Simulation summary

V2InO5 (space group Cmcm), (010) slab by r²SCAN -> WF 4.66 eV
TiErO3Br (space group C2/m) by r²SCAN -> compression modulus 94 GPa
GaHf2N (space group P6_3/mmc), (10-11) slab by r²SCAN -> surface energy per unit area 1.79 J/m2
Sr6YScB6O18 (space group R-3) by HSE06 -> calculated bandgap 6.55 eV
Zn3RuSc2 (space group R-3m), (21-31) slab by r²SCAN -> surface energy per unit area 1.57 J/m2
Zn2Ni9Mo (space group P4/mmm), (001) slab by r²SCAN -> surface energy per unit area 2.19 J/m2
CuPd2Ti (space group Pmmn) by r²SCAN -> volumetric mass density 9.54 g/cm3, energy above the lowest-energy combination of other phases 15 meV per atom, E_coh per atom 4.71 eV/atom, Fermi-level density of states 0.49 per eV per atom
Co2Ra3O7 (space group P2/c) by r²SCAN -> shear modulus μ 43 GPa, Young's modulus 110 GPa
GaTiSbO6 (space group P42nm) by r²SCAN -> compression modulus 221 GPa
Na8Tl7Ni8(BF4)F44 (space group P1) by HSE06 -> formation enthalpy -2.34 eV/atom
NaOCN (sodium cyanate) (space group R3m), (11-20) slab by r2SCAN+rVV10 -> surface energy per unit area 0.33 J/m2
Al3PtZr2 (space group R-3m), (01-15) slab by r²SCAN -> surface energy per unit area 1.98 J/m2
CoFeB (space group Fmmm) by r²SCAN -> ΔE for the lowest-energy site swap of two unlike atoms -0.13 eV
Li2CaGeO4 (space group I-42m) by HSE06 -> cell volume per atom 10.9 Å³/atom [experimental value: volume = 10.89 Å³/atom (diffraction)]
HgIn4Te2Se (space group Cm) by r2SCAN+rVV10 -> net spin moment 0.00 μB/atom
GaRuMg (space group I4mm) by r²SCAN -> shear modulus μ 64 GPa, Young's modulus 156 GPa
TlCd2Pd5 (space group I4/mmm) by r²SCAN -> formation enthalpy -0.35 eV/atom
Fe2P-type Pd2Ge, spin polarisation off by r²SCAN -> volumetric mass density 10.50 g/cm3, E_coh per atom 4.55 eV/atom, Fermi-level density of states 0.21 per eV per atom [experimental value: Pd2Ge (Fe2P type, P-62m): density = 10.69 g/cm³ (X-ray density)]
SnSi26C27 (space group F-43m) by r2SCANh -> cell volume per atom 10.5 Å³/atom
Ag3Pd2Sr (space group P6/mmm), (11-20) slab by r²SCAN -> WF 3.82 eV
Bi3SbSe6 (space group P21/m), (10-2) surface by r2SCAN+D4 -> surface energy per unit area 0.22 J/m2
Sn2InGe4Te8 (space group P-1) by r2SCAN+rVV10 -> shear modulus μ 11 GPa, Young's modulus 28 GPa
Ag8Ta3Nb4SbO24 (space group I4/mmm), (105) surface by r²SCAN (remark: perhaps lowered by a distortion) -> surface energy per unit area 1.07 J/m2
In4AsP3 (space group Amm2), gap: HSE06, wavelength: 589, thickness: 500 by an independent-particle absorption spectrum (r2SCAN, shifted to HSE06's gap) -> calculated optical absorption edge minus bandgap 0.07 eV, 589 nm refractive index 3.51, birefringence (λ = 589 nm) 0.013